1. Be38HfLi4Lu2Pt9 in P3m1, #156: DFT (r2SCAN) volume 10.1 Å³/atom
2. RbY4BiTe4 in R3m, spin-orbit: if heavy: the bands' velocities (r2SCAN, with PBEsol's spin-orbit correction) plasma energy in r2SCAN, with any correction for spin-orbit coupling 2.91 eV
3. La4As2O4S5 in P1: r2SCAN+rVV10 largest acousto-optic figure of merit for longitudinal sound 234.40 10⁻¹⁵ s³/kg, largest Brillouin figure n⁷p²/ρv 6489.4 10⁻⁹ m² s/kg, change of the mean refractive index with pressure 23.28 10⁻³ per GPa, largest stress-optic coefficient 62.31 per TPa
4. B4FeMn2 in Immm, #71: DFT (r2SCAN) largest atomic moment 2.48 μB, magnetisation 1.48 T, size of the spin polarisation at Fermi level 13 %, lead of parallel spins over the best other order 76 meV per magnetic atom
5. Li2MgSbScSn in R3m, #160: hybrid DFT (HSE06) formation energy -0.56 eV/atom
6. FeO4Sb in Pbcn, #60: r2SCAN+U largest atomic moment 4.05 μB, magnetisation 0.00 T, lead of parallel spins over the best other order -89 meV per magnetic atom
7. CuTiO3 in P1: r2SCAN+U volume 10.2 Å³/atom
8. Cu3Ga2Y in P6/mmm, #191: DFT (r2SCAN) width of the hyperbolic range of photon energy 0.00 eV, chroma C* 10, lightness L* 77, redness a* 0.00, yellowness b* 10, least plasma energy over polarisations 5.05 eV
9. TiGe2O6 in P42/mnm: DFT (r2SCAN) density 5.48 g/cm³, energy above competing phases 33 meV/atom, cohesive energy 5.53 eV/atom
10. Cd3Na2O6Ti in Fddd, #70, temperature: 300: Boltzmann equation in PET-MAD, on a structure that the potential relaxed and DFT didn't mean width of the phonons, as a share of their frequency, at 300 K by the Boltzmann equation in a learned potential 13.26 %
11. AuCuSiTe4Zn in I-4, #82, temperature: 300, bands: hse06, carriers: electrons, doping: 19: phonons at Γ and the response to a field (r2SCAN+rVV10) static permittivity, as AMSET was given it 14.8, polar phonon's effective energy 15 meV
12. YBO3 in R32: r2SCAN+rVV10 volume 11.9 Å³/atom [experiment: YBO3 (Cmcm): volume = 10.89 Å³/atom (diffraction)]
13. GaO in Pbca, #61, gap: G0W0, wavelength: 589, thickness: 500: r2SCAN with independent particles and G0W0's gap spread of the onset of absorption between polarisations 1.37 eV, absorption coefficient at 589 nm 0.00 per μm, limiting solar efficiency of a film 500 nm thick 0.2 %, electronic permittivity by independent particles 3.72, Abbe number 26.1
14. FNW in P6_3mc, #186: hybrid DFT (HSE06) computed band gap 0.00 eV
15. InO6Sb3 in I-42m, #121: Meep, on r2SCAN+rVV10 with the gap of HSE06 wire-grid extinction ratio at 193 nm 39.4 dB, wire-grid transmittance at 193 nm 26 %
16. ordered Ga0.5Al0.5GeSi2Te in R3m, #160: r2SCANh formation energy -0.18 eV/atom